1. GeSi5N8 [Pm], -3% biaxial strain in the (001) plane: HSE06@PBE calculated band-gap energy 5.58 eV
2. MnFe3Ni12 [No. 123], -1.6% biaxial strain in the (001) plane: SevenNet-0 (machine-learned potential) mean atomic volume 11.0 Å3/atom
3. ordered Ga0.25Al0.75As [No. 38], -3% uniaxial strain along [100]: PBEsol unit cell dimension a 3.893 Å, lattice parameter b 8.029 Å, c lattice constant 11.49 Å, crystal density 4.165 g/cm^3, mean distance to the closest neighbouring atom 2.434 Å, shortest center-to-vertex distance in the Ga coordination polyhedron 2.435 Å
4. Mn3PtRu2Sb3 [No. 156]: PBEsol electronic density of states near the Fermi level (within about 0.2 eV) 0.678 states/eV per atom, spin polarisation in the vicinity of the Fermi level -1.60 %, maximum local spin moment 3.504 μ_B
5. Ni4Ag3In3 [P2/m], +2.25% biaxial strain in the (100) plane: PBE calculated band-gap energy 0.00 eV
6. Hg3Sb [No. 47]: PET-OMat-S (machine-learned potential) modulus of rigidity (Hill average) 9.01 GPa, isotropic Young's modulus in the Voigt–Reuss–Hill (VRH) scheme 24.62 GPa, ν_VRH 0.366, isotropic aggregate V_P 2.010 km/s, polycrystalline transverse sound velocity 0.923 km/s, elastic-constant Debye temperature T_D 101.5 K
7. Ga3AlP2As2 [No. 38]: PET-OMat-S+D3(BJ) (machine-learned potential) mean atomic volume 21.5 Å3/atom
8. ordered Zn0.5Hg0.5Br2, free-standing 2D crystal, +2.4% biaxial strain in its plane: PBEsol calculated direct gap E_g,dir 2.152 eV
9. SnGeSi2O8 [No. 47]: PBE CBM effective mass 0.30 m_0
10. ordered Hf0.5Ti0.5N [No. 187], -3% biaxial strain in the (10-10) plane, other dimensions held: PBE magnetic moment per atom 0.12 μB/atom
11. 2H-SiC [No. 186], +2.4% biaxial strain in the (10-10) plane: PBE directionally averaged hole effective mass (harmonic mean) 0.643 m_0; vs measured: unstrained SiC (4H, P63mc): hole mass 1 m_e (density-of-states)
12. Mg2CdZnSe4 [No. 123]: PBE (remark: doubtful) electronic density of states near the Fermi level (within about 0.2 eV) 0.108 states/eV per atom
13. ScTaO4 [No. 115]: MACE-MPA-0 (machine-learned potential) lowest q = 0 optical phonon frequency ν_opt (minus sign if imaginary) -121.5 cm^-1
14. wurtzite GaP, +3% biaxial strain in the (11-20) plane: GFN1-xTB (tight binding) (remark: without LO-TO splitting) maximum zone-center phonon frequency (no LO-TO splitting) 294 cm^-1; vs measured: unstrained GaP (zincblende, F-43m): highest zone-centre phonon 365 cm⁻¹ (quoted experimental phonon frequency)
15. Mg5Cu2O7 [No. 139]: PBE mean atomic volume 9.6 Å3/atom
16. LiNbS3 [No. 161], +0.5% biaxial strain in the (0001) plane: PET-OMAD-S (machine-learned potential) mean atomic volume 18.9 Å3/atom
17. Fe [No. 225]: PBEsol (remark: doubtful) electronic density of states near the Fermi level (within about 0.2 eV) 1.601 states/eV per atom, Fermi-surface average of v_F 3.788 10⁵ m/s, modulus of rigidity (Hill average) 196.8 GPa, isotropic Young's modulus in the Voigt–Reuss–Hill (VRH) scheme 488.8 GPa, elastic tensor component C11 471.4 GPa, elastic tensor component C12 237.8 GPa; vs measured: Fe (α, Im-3m): shear modulus 82 GPa (293 K); Fe (α, bcc, Im-3m): Young's modulus 207 GPa (298 K)
18. CdBeSeTe [No. 156]: PET-OMat-S (machine-learned potential) (remark: without LO-TO splitting) maximum zone-center phonon frequency (no LO-TO splitting) 490 cm^-1
19. HfZrC2 [P4/mmm]: PBEsol mean atomic volume 12.5 Å3/atom
20. TiSnS4 [No. 164], at 2 GPa: PBE+D3(BJ) unit cell dimension a 3.503 Å, c lattice constant 10.97 Å, crystal density 4.197 g/cm^3, mean distance to the closest neighbouring atom 2.485 Å, shortest center-to-vertex distance in the Sn coordination polyhedron 2.532 Å, maximum distance from Sn to its first-shell neighbors 2.532 Å
21. KWO3 [No. 221]: r2SCAN+D3(BJ) ΔH_f -2.37 eV atom⁻¹
22. wurtzite ZnS [P63mc]: PBE crystal density 4.005 g/cm^3, mean distance to the closest neighbouring atom 2.357 Å, unit cell dimension a 3.846 Å, c lattice constant 6.308 Å, average distance from the Zn site to its 4 nearest neighbors 2.359 Å; vs measured: density 4.09 g/cm³ (wurtzite 2H, X-ray density), a = 3.823, c = 6.256 Å (wurtzite)
23. ordered W0.8Mo0.2 [No. 12], +2.4% biaxial strain in the (100) plane: PBE mean atomic volume 16.4 Å3/atom
24. TaRuN [No. 129]: PBE electronic density of states near the Fermi level (within about 0.2 eV) 0.700 states/eV per atom